DFT results

| Formula | Symmetry | Case | Functional | Result | lab value |
|---|---|---|---|---|---|
| SrBiMgSbO₆ | No. 146 | - | G0W0 from r²SCAN (with r²SCAN's spin-orbit coupling added) | calculated lowest direct energy gap at the G0W0 level including spin–orbit interaction 4.55 eV; smallest vertical gap minus band gap by single-shot GW including spin-orbit effects 0.09 eV | - |
| Ruddlesden-Popper distrontium titanate | - | - | DFT-HSE06 | calculated smallest direct band-gap energy E_g,dir 3.72 eV; bandgap calculated with spin–orbit coupling (SOC) 3.54 eV | band gap = 3.33 eV (Ruddlesden-Popper n=1 layered perovskite, tetragonal, powder, UV-Vis diffuse reflectance) |
| (0001)-oriented calcium zirconium oxide surface | No. 148 | slab: large | DFT-r2SCAN | ΔE_ads of fluorine calculated with this attempt's density functional 1.24 eV | - |
| La₂CeYTi₂O₁₀ | No. 6 | Heᵢ | DFT-r2SCAN | binding energy (BE) of one additional He atom -0.50 eV; volume change on inserting one He atom 3.6 Å3; difference in total cell magnetic moment (with minus without one interstitial He atom) 0.00 Bohr magnetons | - |
| Sc2Ni7 | R-3m | - | DFT-r2SCAN | bulk modulus K 171 GPa | - |
| K₂Ir₃Ge₃ | No. 63 | - | DFT-r2SCAN | shear modulus G 23 GPa; Young's modulus of elasticity 60 GPa | - |
| HgCd3In8Se16 | P-4 | - | DFT-r2SCAN | electronic contribution to the dielectric constant from r2SCAN 6.95 | - |
| CsIn₈As₇Te₂ | No. 115 | - | DFT-r2SCAN | calculated bandgap 0.20 eV | - |